Simulation summary

At the DFT (PBEsol) level, Mg₆Te₅Se (space group C2/m, #12) shows a softest optical mode frequency at q = 0 (negative if unstable) of 63.32 1/cm.
At the Stillinger-Weber (force field) level, Hg6SSe2Te3 (space group Pmm2) (on the lattice of Cd6SSe2Te3) shows an incompressibility of 48 GPa.
At the HSE06 hybrid DFT level, chalcopyrite AgAlSe₂ shows a theoretical Eg of 2.32 eV. Measurements on AgAlSe2 (I-42d) find a band gap of 2.55 eV.
According to DFT (PBEsol), ZrNbVN3 (space group Imm2) has a magnetic moment per atom of 0.13 μB/atom.
At the DFT-LDA level, GaAl3P3Bi (space group R3m) (remark: doubtful: the gap is so narrow that the bands may be inverted) shows an effective mass of electrons of 0.30 mₑ.
At the DFT-LDA level, Sc₄MnPd₂Zn (space group R3̄m, #166) (remark: doubtful: it includes the strain energy of another functional's geometry) shows a heat of formation of -0.49 eV atom⁻¹.
According to r2SCAN meta-GGA, C15 ScAl2 (space group Fd-3m) has a volume per atom of 18.0 Å^3/atom.
At the r2SCAN+rVV10 level, Sc₂CuAlO₅ (space group P3m1, #156) shows a heat of formation of -2.84 eV atom⁻¹.
According to PBEsol+DMFT, FeCo₂S₄ (space group C2/m, #12) has a long-time d-shell moment in the paramagnet (maximum over sites) of 0.617 μ_B, a largest instantaneous d-shell magnetic moment of 1.691 μ_B and a mass enhancement factor of 1.652.
At the vdW-DF2 level, Cr₃MnSe₈ (space group R3̄m, #166) (under biaxial strain of -4.5% in the (0001) plane) shows a theoretical Eg of 0.00 eV.
At the r2SCAN+rVV10 level, AgNSiO (space group Cmcm, #63) shows a density of 4.261 g cm⁻³, a mean nearest-neighbour (NN) spacing of 1.631 angstrom, a cell parameter a of 2.785 angstrom, a unit-cell parameter b of 11.78 angstrom, a c lattice constant of 7.889 angstrom and an average first-shell bond length around the Si site of 1.632 angstrom.
According to r2SCAN meta-GGA, Pt₆PbAl (space group P4/mmm, #123) has a density of 18.22 g cm⁻³, a mean nearest-neighbour (NN) spacing of 2.746 angstrom, a cell parameter a of 3.992 angstrom, a c lattice constant of 8.033 angstrom and an avg. NN distance at the Pb site (12 neighbors) of 2.906 angstrom.